How well do first-principles methods describe SiC6N4H8F6 (Cmmm)?

Volume
- calculated, r2SCAN+rVV10: 9.02 Å³/atom
- expt.: 9.47 Å³/atom (293 K, diffraction)